Calculated properties

GGA-PBE gives TiMoCoAl in Pmmm (ε_biax = -1.5% in the (010) plane) a volume per atom of 14 Å³/atom.
GGA-PBE predicts that ilmenite-type ZnSnO3 has a calculated band gap of 1.3 eV. When it is measured, the optical gap is 3.7 eV (at an unstated temperature, by optical absorption).
RPBE gives Bi2Te3 in Pnma an average electron effective mass of 0.20 m₀. In the lab, Bi2Te3 (tetradymite, R-3m) shows an electron mass of 0.58 m_e (density-of-states).
PBE+D3(BJ) gives a freestanding sheet of BiSbSeTe2 an average electron effective mass of 0.10 m₀.
rev-vdW-DF2 predicts that B2NP in P-6m2 has a hole conductivity effective mass (directional harmonic mean) of 0.116 m₀.
GGA-PBEsol gives ordered W0.25Mo0.75C in P63/mmc (ε_biax = -1.2% in the (0001) plane) a volume per atom of 10 Å³/atom.
r2SCAN meta-GGA predicts that ThPd2H2 in P6/mmm has a formation energy per atom of -0.6 eV per atom.
r2SCAN meta-GGA predicts that BaSrCrO4 in Pna21 has a net magnetic moment μ of 0.3 Bohr magnetons per atom.
GGA-PBEsol predicts that HfSi2C3 in P3m1 has a volume per atom of 13 Å³/atom.
GGA-PBE predicts that Ba2PbSnO6 in P4/mmm has a second-order elastic constant C44 of 67.62 GPa.
r2SCAN meta-GGA predicts that WMoO6 in P4cc (-1.5% biaxial strain in the (001) plane) has a (001) out-of-plane strain of 0.818 %.
PBE+D3(BJ) gives Hf3V2S2Se8 in P3m1 (+0.8% strain applied along the [1-100] axis) (remark: doubtful: the run may have ended in a false, metastable or unconverged electronic or spin state) a density of states within about 0.4 eV of the Fermi energy of 0.473 states/eV per atom, an electron spin polarization in an energy window around E_F of 23.82 %, a maximum atom-resolved spin moment of 1.224 μB, a strain energy E_s of 13.20 meV per atom and an applied uniaxial stress (σ > 0 for tension) of 1.270 GPa.
r2SCAN meta-GGA predicts that Ga4TeSeS2 in P3m1 (remark: doubtful) has a one-third of the trace of the high-frequency dielectric tensor of 7.388.
RPBE gives HfNi2Si2 in I4/mmm (+1% strain applied along the [001] axis) a density of states within about 0.2 eV of the Fermi energy of 0.563 states/eV per atom, a strain energy E_s of 0.919 meV per atom and an applied uniaxial stress (σ > 0 for tension) of 1.622 GPa.
PET-OMAD-S (machine-learned potential) predicts that BaPbTiSnO6 in F-43m (-2.4% strain applied along the [001] axis) has a volume per atom of 13 Å³/atom.
revTPSS gives ScAg2Cd in Fm-3m a volume per atom of 18 Å³/atom.
MACE-MPA-0 (machine-learned potential) gives Fe3Co2 in Fmmm (ε_biax = -2% in the (100) plane) a strain energy E_s of 5.078 meV per atom and a mean in-plane stress σ_∥ (positive = tensile) of -3.338 GPa.
PBE+U predicts that CsCrSn3O8 in Cm has a volume per atom of 14 Å³/atom.
PET-MAD-S 1.6 (machine-learned potential) predicts that ZrZn3 in Pm-3m has a formation energy per atom of -0.3 eV per atom.
GGA-PBEsol gives PtNiGe in P63/mmc (external pressure of 10 GPa) a length of lattice vector a of 4.037 Å, a c of 5.385 Å, a crystallographic density D_x of 14.27 g cm⁻³, a mean NN distance of 2.451 Å and a ⟨d⟩ from the Ge site to its 3 NNs of 2.331 Å.
GGA-PBEsol predicts that Sc3Al2N5 in Immm has a length of lattice vector a of 3.034 Å, a cell length b of 4.389 Å, a c of 15.16 Å, a crystallographic density D_x of 4.258 g cm⁻³, a mean NN distance of 2.106 Å and a shortest Sc–X distance (X in the first shell) of 2.177 Å.
GGA-PBEsol gives In4YAs3N8 in P3m1 a crystallographic density D_x of 6.022 g cm⁻³, a mean NN distance of 2.088 Å, a length of lattice vector a of 3.663 Å, a c of 21.00 Å and a ⟨d⟩ from the As site to its 4 NNs of 2.089 Å.
PET-OMat-S (machine-learned potential) gives ordered In0.625Al0.375N in P1 a volume per atom of 14 Å³/atom.
GGA-PBE predicts that cubic HfO2 in Fm-3m (external pressure of 6 GPa) has a volume per atom of 11 Å³/atom. Experimentally, HfO2 (Fm-3m) at ambient pressure has a volume of 11.15 Å³/atom (diffraction).